Computed values

In experiments on AgAlO2 (3-layer polytype, R-3m), the highest zone-centre phonon is 711 cm⁻¹ (powder, Raman). Within r²SCAN, AgAlO2 (P63/mmc) (remark: without LO-TO splitting) is found to have a highest phonon wavenumber at q = 0 (without LO–TO splitting) of 807 cm^-1.

Within B3LYP, Cu2GeSSe2 (Cmc2_1, #36) (+2.4% biaxial strain in the (010) plane) is found to have a calculated minimum vertical band gap of 1.018 eV.

Zn4SeS3Cl4 (P1, #1) was studied in HSE, where its calculated minimum vertical band gap equals 3.419 eV.

AlInTlAgF6 (F-43m, #216) was studied in LAK, where its electron effective mass equals 0.55 m_e.